Calculated properties

* Zn2AsN3 in Cmc21, temperature: 300, mass of: As, mass: 31.0: Boltzmann equation in r2SCAN, with As's mass set to 31 share of κ_lat due to interband phonon tunnelling at 300 K (r2SCAN, Boltzmann equation, mass substitution on one element) 0.46 %, four-phonon scattering fraction for heat-carrying modes at 300 K from the Boltzmann transport equation with r2SCAN and an altered atomic mass for one element 5.6 %, phonon MFP at 50% κ_L accumulation at 300 K from the r2SCAN BTE with the atomic mass of one element modified 409.7 nm, BTE-calculated LTC along the a axis at 300 K using r2SCAN with one element assigned a different mass 34.28 W m-1 K-1, b-axis lattice thermal conductivity at 300 K (BTE, r2SCAN) with the atomic mass of one element changed 32.23 W m-1 K-1, lattice thermal conductivity along the c axis at 300 K (BTE, r2SCAN, one element's mass modified) 37.20 W m-1 K-1
* Ca-Au-Bi compound CaAu6Bi2 in P3m1: r2SCAN+rVV10 mass density 14.39 g/cc, cohesive energy 3.62 eV atom⁻¹, Fermi-level density of states 0.29 per eV per atom
* Mg-Pd-Au compound MgPdAu4 in C2/m, (13-1) slab: r²SCAN surface energy σ 0.99 J m-2
* magnesium zinc nitride (Mg5ZnN4) in Pmmn: HSE06 calculated minimum direct energy gap 2.15 eV
* Sc-Zr-Ni-Sn compound ScZrNi2Sn2 in R3m: the Boltzmann equation for a metal (on r2SCAN's electron-phonon coupling, with PBEsol's spin-orbit correction) electron MFP at 300 K (r²SCAN, incl. SOC correction if any) 5.1 nm, phonon contribution to the electrical resistivity at 300 K 56.84 micro-ohm cm, r2SCAN square-wire resistivity ρ (w = 8 nm, T = 300 K, any SOC correction included) 71.8 micro-ohm cm, electron Drude lifetime τ_D at T = 300 K from r2SCAN, with spin–orbit correction if any 13.4 fs, resistivity anisotropy ρ_max/ρ_min (r2SCAN, with any spin-orbit correction) 1.59, minimum over directions of the phonon-limited resistivity ρ at 300 K (r2SCAN, with SOC correction if any) 49.84 micro-ohm cm
* PdTe2 in P-3m1: r2SCAN, from the Fermi surface average plasma frequency 5.60 eV; vs experiment: plasma energy 4.5 eV (in the basal plane, 10 K, infrared reflectivity)
* O5SiV2 in P-1: HSE06 calculated minimum direct energy gap 3.04 eV
* chalcopyrite CuGaS2: HSE06 with spin-orbit coupling where it matters, at 300 K hole density-of-states effective mass (HSE06) 0.85 m0
* cadmium beryllium telluride (CdBe4Te5) in I-4, temperature: 300: r2SCAN+rVV10 r2SCAN BTE lattice thermal conductivity along c at 300 K 11.40 W m-1 K-1
* 4Hb-S2Ta in P63/mmc: rev-vdW-DF2 volume 19.0 Å³/atom; vs experiment: S2Ta (Fmm2): volume 35.06 Å³/atom (diffraction)
* magnesium hafnium oxide (MgHfO3) in R-3: r²SCAN mass density 7.27 g/cc, decomposition energy (negative if stable) 56 meV per atom, cohesive energy 6.73 eV atom⁻¹
* YSnF7 in P21: r2SCAN0, of the electrons alone, at long wavelengths Δn 0.009, n 1.425
* zircon-type O4ScV in I41/amd: r2SCAN+rVV10 enthalpy of formation -3.18 eV atom⁻¹
* F3HSr in Pnma: r2SCAN+rVV10 volume 11.6 Å³/atom
* ecandrewsite (O3TiZn): G₀W₀@r2SCAN, with spin-orbit coupling where it matters, averaged at 300 K, over all directions average hole effective mass (G0W0) 1.60 m0
* CaF2-type NiSi2, wavelength: 555, thickness: 10: PBEsol, for the best-conducting or the mean polarisation (remark: above a zero of ε1 at 1.42 eV that is too damped to count) lowest plasmon energy for the most conductive or the average polarisation 19.29 eV
* infinite-layer CaCuO2: r²SCAN shear modulus G 75 GPa, Young's modulus 190 GPa
* westerveldite (AsFe): r2SCAN+DMFT at 600 K with no U on the anions and a fixed double counting DMFT luminous transmittance of a 10 nm thick metallic film 23 %, band gap in the paramagnetic state (DMFT optics) 0.0 eV, ratio of DMFT to DFT optical spectral weight up to 0.5 eV 91 %, DMFT absorption coefficient at 5000 nm 19.1 per μm, reflectance at a wavelength of 5000 nm from dynamical mean-field theory 77 %, share of incident solar energy absorbed by a flat surface in DMFT 49.1 %; vs experiment: band gap 0 eV (metallic, no gap)
* Cd2GeTe4 in I-4: r2SCAN+rVV10 shear modulus G 16 GPa, Young's modulus 41 GPa
* Sc-Pd-Ga compound Sc2Pd3Ga in P-3m1: r²SCAN v_F (rms) 5.14 10⁵ m/s, Drude plasma frequency for E ∥ a 4.61 eV, plasma frequency along the b axis 4.61 eV, ω_p,c 5.01 eV
* FeO8Si2Sr3 in Pmc21: HSE06, on the structure from r2SCAN+U, of the electrons alone, at long wavelengths Δn 0.021, n 1.723
* (C2H7ON4)(C2N3) in C2/c: r2SCAN+rVV10 shear modulus G 8 GPa, Young's modulus 22 GPa
* K2NiF4-type Ba2O4Zr: r2SCANh ε_∞ 3.98, lowest zone-center optical phonon frequency 84 cm-1, ω_max(Γ) with LO–TO splitting 652 cm-1
* Ag2HgS3SeSi in Cm: r2SCAN+rVV10 volume 22.6 Å³/atom